Computed values

r²SCAN+rVV10 run on NaFe2O3 [P-3m1, No. 164] finished: largest atomic moment = 3.58 μB, magnetisation = 0.00 T, size of the spin polarisation at Fermi level = 0.0 %, lead of parallel spins over the best other order = -11 meV per magnetic atom
r²SCAN+rVV10 run on Mn5Se4Br2 [C2, No. 5] finished: largest atomic moment = 4.32 μB, magnetisation = 0.00 T, lead of parallel spins over the best other order = -181 meV per magnetic atom
r²SCAN+rVV10 run on TcOF2 [Cmc21, No. 36] finished: largest atomic moment = 1.52 μB, magnetisation = 0.00 T, lead of parallel spins over the best other order = -86 meV per magnetic atom
r²SCAN+U run on Fe2AlO4 spinel finished: largest atomic moment = 3.77 μB, magnetisation = 0.00 T, lead of parallel spins over the best other order = -4 meV per magnetic atom
r²SCAN+U+rVV10 run on V3TeCl7 [P3m1, No. 156] finished: largest atomic moment = 1.82 μB, magnetisation = 0.00 T, lead of parallel spins over the best other order = -3 meV per magnetic atom
r²SCAN run on La2Fe2Ge2N [C2/m] finished: largest atomic moment = 2.45 μB, magnetisation = 0.00 T, size of the spin polarisation at Fermi level = 0.0 %, lead of parallel spins over the best other order = -136 meV per magnetic atom
r²SCAN+U run on Mg4V5O9 [C2/m, No. 12] finished: largest atomic moment = 2.19 μB, magnetisation = 0.00 T, lead of parallel spins over the best other order = -247 meV per magnetic atom
r²SCAN+U run on CsMoF6 [P-1, No. 2] (remark: the magnetic order is undecided) finished: largest atomic moment = 0.53 μB, magnetisation = 0.08 T, lead of parallel spins over the best other order = 0.0 meV per magnetic atom
r²SCAN run on Li4Mn2(CN2)N2 [I4/mmm, No. 139] finished: largest atomic moment = 3.41 μB, magnetisation = 0.00 T, lead of parallel spins over the best other order = -833 meV per magnetic atom
r²SCAN run on CaFe2O4 [R3m, No. 160] finished: largest atomic moment = 3.82 μB, magnetisation = 0.69 T, lead of parallel spins over the best other order = -144.8 meV per magnetic atom; vs measured: CaFe2O4 (Pnma): ordered moment = 4 μB (for Fe, 4.2 K)
r²SCAN+rVV10 run on RbFe2Br2F5 [I4/mmm] finished: largest atomic moment = 3.83 μB, magnetisation = 0.00 T, lead of parallel spins over the best other order = -120.8 meV per magnetic atom
r²SCAN+U run on U3WO9(OH)3 [R3] finished: largest atomic moment = 0.88 μB, magnetisation = 0.00 T, lead of parallel spins over the best other order = -3.8 meV per magnetic atom
GGA-PBE run on AgRuF6 [R-3] finished: largest atomic moment = 1.53 μB, magnetisation = 0.00 T, lead of parallel spins over the best other order = -3 meV per magnetic atom
r²SCAN+U run on Cs5Co3O8 [I-4, No. 82] (remark: the magnetic order is undecided) finished: largest atomic moment = 2.88 μB, magnetisation = 0.21 T, lead of parallel spins over the best other order = -241 meV per magnetic atom
r²SCAN run on ScCrO4 [I41/a] finished: largest atomic moment = 0.79 μB, magnetisation = 0.19 T, size of the spin polarisation at Fermi level = 100 %, lead of parallel spins over the best other order = 3 meV per magnetic atom
r²SCAN+U run on Ho2CoPa4O14 [C2, No. 5] (remark: 4f moments left out) finished: largest atomic moment = 2.69 μB, magnetisation = 0.00 T, lead of parallel spins over the best other order = -1 meV per magnetic atom
r²SCAN+rVV10 run on CoSeI [Pmmn, No. 59] (remark: the magnetic order is undecided) finished: largest atomic moment = 0.22 μB, magnetisation = 0.01 T, size of the spin polarisation at Fermi level = 30 %, lead of parallel spins over the best other order = 1 meV per magnetic atom
GGA-PBEsol run on V4CoGe3 [P-31m, No. 162] (remark: the magnetic order is undecided) finished: largest atomic moment = 0.79 μB, magnetisation = 0.00 T, size of the spin polarisation at Fermi level = 0.0 %, lead of parallel spins over the best other order = -1 meV per magnetic atom
PBE+U run on MnFeO3 [C2, No. 5] finished: largest atomic moment = 3.79 μB, magnetisation = 0.00 T, lead of parallel spins over the best other order = -123 meV per magnetic atom
GGA-PBE run on NiPtCl6 [R-3] finished: largest atomic moment = 1.36 μB, magnetisation = 0.00 T, lead of parallel spins over the best other order = -3 meV per magnetic atom
r²SCAN run on Fe3Sb [P63/mmc] finished: largest atomic moment = 2.78 μB, magnetisation = 1.65 T, size of the spin polarisation at Fermi level = 34 %, lead of parallel spins over the best other order = 46.1 meV per magnetic atom
r²SCAN run on pyrochlore Mn2Sc2O7 finished: largest atomic moment = 2.53 μB, magnetisation = 0.64 T, lead of parallel spins over the best other order = 2 meV per magnetic atom
r²SCAN run on huebnerite MnWO4 finished: largest atomic moment = 4.09 μB, magnetisation = 0.00 T; vs measured: ordered moment = 4.5 μB (wolframite, monoclinic P2/c, for Mn, 9 K, neutron diffraction)
r²SCAN run on LiFe2Pd6Ge4 [P6/mmm, No. 191] finished: largest atomic moment = 3.45 μB, magnetisation = 0.00 T, size of the spin polarisation at Fermi level = 0.0 %, lead of parallel spins over the best other order = -90 meV per magnetic atom
r²SCAN+rVV10 run on Cr2S2BrCl [P3m1, No. 156] finished: largest atomic moment = 2.81 μB, magnetisation = 0.57 T, lead of parallel spins over the best other order = 0.0 meV per magnetic atom
r²SCAN+U run on CeVO4 [I41/amd] (remark: the magnetic order is undecided) finished: largest atomic moment = 0.93 μB, magnetisation = 0.13 T, lead of parallel spins over the best other order = 0.0 meV per magnetic atom
r²SCAN+rVV10 run on NaLi3Mn4F20 [I41/a, No. 88] finished: largest atomic moment = 2.36 μB, magnetisation = 0.00 T, lead of parallel spins over the best other order = -5 meV per magnetic atom
r²SCAN run on Ni2Ag15O3 [P-3m1] (remark: the magnetic order is undecided) finished: largest atomic moment = 1.26 μB, magnetisation = 0.00 T, size of the spin polarisation at Fermi level = 0.0 %, lead of parallel spins over the best other order = -1 meV per magnetic atom
r²SCAN run on cubic CaMn7O12 finished: largest atomic moment = 3.37 μB, magnetisation = 1.58 T, size of the spin polarisation at Fermi level = 100 %
r²SCAN+U run on VO [P-6m2] finished: largest atomic moment = 2.15 μB, magnetisation = 0.00 T, lead of parallel spins over the best other order = -402.1 meV per magnetic atom
r²SCAN run on BaCr2Te4 [C2/m, No. 12] (remark: the magnetic order is undecided) finished: largest atomic moment = 3.22 μB, magnetisation = 0.00 T, lead of parallel spins over the best other order = -1 meV per magnetic atom
r²SCAN run on MnCrS2 [C2/m, No. 12] finished: largest atomic moment = 4.30 μB, size of the spin polarisation at Fermi level = 0.0 %, lead of parallel spins over the best other order = -53 meV per magnetic atom